DFT results

Formula & Symmetry & Case & Theory & Remark & Magnetization M [μB/atom] & lab value \\
\hline
monoclinic manganese thiochromite & C2/m & +1.2% uniaxial strain along [010] & PW91+U & - & 0.14 & unstrained MnCr2S4 (spinel, Fd-3m): saturation moment per atom 0.171 μB (canted Yafet-Kittel spin structure) \\
B2 iron monoaluminide & - & +1.6% biaxial strain in the (001) plane & revPBE & - & 0.37 & - \\
VSnS4 & Cmmm & on the lattice of NbSnS4 & PW91 & - & 0.17 & - \\
monoclinic VBiS$_4$ & P2/m & +2% biaxial strain in the (100) plane & PBE+D3(BJ) & - & 0.03 & - \\
Ti2CoCu & P4/mmm & -2% biaxial strain in the (100) plane & DFT (PBEsol) & - & 0.00 & - \\
trigonal Mn$_2$Ti$_3$Na$_4$O$_{12}$ & P-3 & - & r2SCAN meta-GGA & - & 0.00 & - \\
cubic tricobalt tetroxide & Fd-3m & - & AM05 & - & 0.00 & - \\
tetragonal MnMg$_6$LiO$_8$ & P4/mmm & +1% biaxial strain in the (100) plane & DFT (PBEsol) & - & 0.25 & - \\
hexagonal FeI$_3$O$_9$ & P6$_3$ & - & DFT (PBEsol) & not the ground state & 0.38 & - \\
FePt & Pm-3m & - & AM05 & not the ground state & 1.72 & FePt (P4/mmm): saturation moment per atom 1.7 μB (magnetization) \\
tetragonal MnPt$_2$Ni$_9$ & P4/mmm & - & DFT-LDA & - & 0.80 & - \\
monoclinic RuHfSr$_2$O$_6$ & C2/m & +2% biaxial strain in the (001) plane & DFT (PBE) & - & 0.20 & - \\
cubic BiFePb$_2$O$_6$ & Fm-3m & at 4 GPa & r2SCAN+rVV10 & - & 0.49 & - \\
fct PtCo & - & - & WC & - & 1.10 & net moment 1.2 μB/atom \\
trigonal V$_2$W$_2$Se$_3$Te$_5$ & P3m1 & spins alternating (0001) planes & DFT (PBE) & - & 0.00 & - \\
monoclinic MnLi$_2$F$_5$ & C2/c & - & r2SCAN meta-GGA & - & 0.00 & - \\
tetragonal GaAuMn$_6$C$_2$ & P4/mmm & - & r2SCAN meta-GGA & - & 1.85 & - \\
monoclinic Ni$_2$Pd & C2/c & +1.6% biaxial strain in the (010) plane & PW91 & - & 0.55 & - \\
trigonal AlCuCo & P3m1 & - & WC & - & 0.35 & - \\
cubic Co$_3$Fe & Pm-3m & - & DFT (PBE) & - & 1.87 & - \\
monoclinic CuVBr$_2$F & P2/m & at 10 GPa & PBEsol+U & - & 0.60 & - \\
cubic potassium hexaiodorhenate(IV) & Fm-3m & - & DFT (PBE) & not the ground state & 0.33 & - \\
tetragonal Al$_3$AuGd & I4mm & - & DFT (PBEsol) & - & 1.40 & - \\
siderite (ferrous carbonate) & - & +0.8% biaxial strain in the (0001) plane & LAK & - & 0.80 & - \\
CoFe2O4 & Fd-3m & +0.5% biaxial strain in the (001) plane & DFT (PBE) & - & 0.71 & unstrained CoFe2O4 (spinel, Fd-3m): saturation moment per atom 0.529 μB \\
tetragonal Al$_2$CoIr & P4/mmm & - & DFT (PBEsol) & - & 0.06 & - \\
CoPtPdNi & Pm & - & DFT (PBE) & - & 0.83 & - \\
Fe6GaBi & P-6m2 & - & r2SCAN+rVV10 & - & 1.99 & - \\
B2 AuMn & - & -3% biaxial strain in the (111) plane & WC & - & 0.00 & - \\
cubic FeNi & Pm-3m & - & DFT (PBE) & - & 1.77 & Fe0.5Ni0.5 (alloy, Fm-3m): saturation moment per atom 1.56 μB (single crystal, 300 K, disordered, volume magnetization) \\
Heusler AlFe$_2$Mn & - & on the lattice of MnFe2Si & r2SCAN meta-GGA & - & 1.35 & unstrained AlFe2Mn (L2_1, Fm-3m): saturation moment per atom 0.395 μB \\
CrVO3 & R3c & - & HSE06 hybrid DFT & - & 0.20 & - \\